At the DFT-PBEsol level, the (0001) surface of TiCo3 (space group R-3m) (6.1 Å film) shows a surface energy of 2.58 J/m2. Experimentally, Pb2MoO5 (C2/m) has a band gap of 4.25 eV (single crystal, optical absorption edge). At the DFT-HSE06 level, Pb₂MoO₅ (space group I4mm) shows a calculated band gap of 3.31 eV. According to DFT (LDA), VSn (space group P6/mmm) (remark: doubtful: it includes the strain energy of another functional's geometry) has a formation energy of -0.07 eV/atom. At the DFT-r2SCAN level, Bi substituting for Ge in Zr4AuGe (space group P4/mcc) (1 in 4) shows a lattice constant a of 6.752 Å, a lattice constant c of 5.573 Å, a mean distance from the doped site to its 10 nearest neighbours of 2.960 Å and a change in volume per atom of 2.491 %. According to DFT-r2SCAN, Ti₂CrN₃ (space group P-3m1) has a density of states within about 0.4 eV of the Fermi level of 0.321 states/eV per atom, a spin polarisation near the Fermi level of -26.86 % and a largest spin moment on one atom of 2.370 μB. According to DFT-PBEsol, the neutral Ti(Te) defect (next to 3 Hf) in a sheet of Hf₂TiSe₂Te₄ (27-atom supercell) (remark: doubtful) has a work function of 4.43 eV. According to DFT-r2SCAN, TiNbTa₈Mo₂ (space group P-1) has a volume of 17.5 Å³/atom. At the DFT-HSE06 level, K3InF4 (space group R3m) shows a calculated band gap of 3.78 eV. At the HISS level, Au₅In₂ (space group C2/c) shows a calculated band gap of 0.00 eV. According to DFT-HSE06, the (001) surface of Ba3Pd2Zn4 (space group C2/m) (8.8 Å film) has a work function of 2.58 eV. According to DFT-r2SCAN, the neutral V(N) defect (site 3 of 3) in Hf₄Zr₂CN₅ (space group C2/m) (36-atom supercell) has a mean outward shift of the defect site's first shell of neighbours of 0.049 Å and a largest shift of a host atom of 0.074 Å. At the MACE-MPA-0+D3(BJ) (machine-learned potential) level, the neutral V(Cs) defect in ordered Cs₀.₅Rb₀.₅C (space group Pnma) (32-atom supercell, elemental reference states) shows a formation energy of 1.44 eV. According to DFT-r2SCAN, Mo₂As₂P (space group Imm2) has a density of 7.254 g/cm³, a mean distance to the nearest neighbour of 2.393 Å, a lattice constant a of 3.397 Å, a lattice constant b of 17.09 Å, a lattice constant c of 5.880 Å and a mean distance from P to its 4 nearest neighbours of 2.378 Å. According to DFT (LDA), a freestanding sheet of 2H-NbTe₂ (layer count 3) has a density of states within about 0.2 eV of the Fermi level of 0.902 states/eV per atom. According to rVV10, a freestanding sheet of SnZnS₂ (space group P6₃mc) (1-layer slab) (remark: doubtful) has an ionization energy of 4.16 eV. According to DFT-HSE06, Sb substituting for Te in Sc2Se2Te (space group Immm) (1 in 9) has a calculated widest gap near the Fermi level of 0.712 eV, a calculated gap between filled and empty levels of 0.712 eV, a net spin moment of the cell of 1 μB and a largest spin moment on one atom of 0.442 μB.